Task: estimate the r²SCAN result for rhombohedral RbAsF$_6$ [R$\bar{3}$].
Answer: net moment 0.00 μB per atom

Task: estimate the PBEsol+DMFT at 600 K, paramagnetic result for orthorhombic CrNa$_2$Se$_2$ [Immm] (double counting: following, kelvin: 600).
Answer: gap of the paramagnet by DMFT 1.2 eV, paramagnet's largest lasting local moment along one axis by DMFT 4.1 μB and largest instantaneous local moment along one axis by DMFT 4.16 μB

Task: estimate the HSE06 result for tetragonal ZnBaSbF [P4/nmm].
Answer: computed least direct gap 0.13 eV

Task: estimate the HSE06 result for triclinic Rb$_6$As$_2$Te$_7$ [P$\bar{1}$].
Answer: computed band gap 0.89 eV

Task: estimate the r²SCAN result for orthorhombic CuSrNa$_2$F$_7$ [Cmmm].
Answer: computed band gap 1.58 eV

Q: What does GGA-PBE give for monoclinic RbSbSiS$_4$ [P2$_1$]?
A: The density is 2.97 g/cm³, the energy above competing phases is -32 meV/atom and the cohesive energy is 3.66 eV/atom.

Q: What does r²SCAN give for GdMg4Pd2Ag3 [I4/m]?
A: The largest atomic moment is 7.11 μB, the magnetisation is 0.46 T, the size of the spin polarisation at Fermi level is 13 % and the lead of parallel spins over the best other order is 1 meV per magnetic atom.

Q: What does r²SCAN give for Gd2HgO4 [P-3m1]?
A: The density is 8.31 g/cm³, the energy above competing phases is -38 meV/atom and the cohesive energy is 5.65 eV/atom.

Q: What does r²SCAN give for EuSb3O8 [C2]?
A: The computed band gap is 0.00 eV.

Q: What does r²SCAN give for monoclinic VTa$_3$HfC$_5$ [Cm]?
A: The density is 12.50 g/cm³, the energy above competing phases is 49 meV/atom, the cohesive energy is 8.02 eV/atom and the states at Fermi level is 0.36 per eV per atom.

Task: estimate the r²SCAN result for trigonal ThPb$_2$Ge$_2$O$_8$ [P3].
Answer: volume 16.2 Å³ per atom

Q: What does r²SCAN give for hexagonal InAuY [P$\bar{6}$2m]?
A: The volume is 22.8 Å³ per atom.
Measurements on InAuY (P-62m) find a volume of 22.24 Å³/atom (diffraction).